First-principles data

DFT-PBEsol predicts that cubic Sc<sub>3</sub>AlO (Pm-3m) has a formation energy of -1.54 eV per atom.

DFT-r2SCAN gives trigonal LaY<sub>2</sub>LuO<sub>6</sub> (P3m1) a lattice constant a of 3.710 Å, a lattice constant c of 11.78 Å, a density of 6.953 g/cm³, a mean distance to the nearest neighbour of 2.299 Å, a shortest distance from O to its first shell of neighbours of 2.212 Å and a longest distance from O to its first shell of neighbours of 3.186 Å.

DFT-PBEsol predicts that tetragonal Al<sub>2</sub>ScSn (P4/mmm) (remark: doubtful) has a mean Fermi velocity of 5.866 10⁵ m/s.

WC gives tetragonal BaAg<sub>3</sub>Ge (I4mm) a density of states within about 0.2 eV of the Fermi level of 0.416 states/eV per atom.

DFT-PBEsol gives LaScPt2 (Amm2) (remark: without LO-TO splitting) a highest zone-center phonon frequency of 180 cm⁻¹.

HSE06+D3(BJ) gives tetragonal Tl<sub>4</sub>BiSb<sub>3</sub> (I4/mmm) a formation energy of 0.05 eV per atom.

DFT-PBEsol predicts that trigonal Na<sub>2</sub>CdSe<sub>2</sub> (P3m1) has a hole mass (harmonic mean over directions) of 0.243 m_e, a shear modulus (Hill average) of 14.27 GPa, a Young's modulus (Hill average) of 36.84 GPa, an elastic constant C11 of 58.10 GPa and an elastic constant C12 of 29.47 GPa.

Experiment gives Ga2Te5 (I4/m) a smallest direct gap of 1.36 eV (film, optical absorption corrected for scattering). DD-PBE0 predicts that tetragonal digallium pentatelluride (I4/m) (+1.2% biaxial strain in the (001) plane) has a calculated band gap of 1.43 eV.